First-principles data

With PBEsol, we obtain for rhombohedral CsSbS2 (space group R-3m) a K0 of 43 GPa.
With PET-OMat-S (machine-learned potential), we obtain for orthorhombic Sc2InN3 (space group Immm) (external pressure of 15 GPa) (remark: without LO-TO splitting) a top zone-centre optical mode of 578 1/cm.
Calculations on tetragonal CdSiN2 (space group I-4m2) with LAK yield a volume of 20.0 Å3/atom.
With HSE06+D3, we obtain for orthorhombic carbon diselenide (CSe2) (space group Cmce) (external pressure of 3 GPa) (remark: doubtful: two programs disagree under rVV10) a length of lattice vector a of 6.032 angstrom and a b-axis length of 5.393 angstrom.
Calculations on KNaCu2Se2 (space group P-3m1) (-1% biaxial strain in the (0001) plane) with LDA yield a computed minimum direct band gap of 0.500 eV.
Calculations on TaNb3Ti2C3 (space group P3m1) with r²SCAN yield a volume of 13.7 Å3/atom.
With PET-OMAD-S (machine-learned potential), we obtain for rhombohedral TiTa4 (space group R-3m) (-1.2% (0001) biaxial strain) a volume of 17.3 Å3/atom.
With HSE06, we obtain for monoclinic GaScAl2N4 (space group Cm) a volume of 9.3 Å3/atom.
With PBEsol, we obtain for Mg2Zn3O5 (space group I4/mmm) a volume of 9.6 Å3/atom.
Calculations on orthorhombic Ta2WMoAs4 (space group Amm2) with PBEsol yield a ΘD (elastic) of 408.5 K.
With PET-OMAD-S (machine-learned potential), we obtain for wurtzite GaP (space group P63mc) (+2.4% biaxial strain in the (10-10) plane) a volume of 20.8 Å3/atom. Experiment gives unstrained GaP (F-43m) a volume of 20.24 Å³/atom (diffraction).
Calculations on tetragonal CaRhNiSn2 (space group I-4m2) with HSE06 yield a formation energy of -0.51 eV/atom.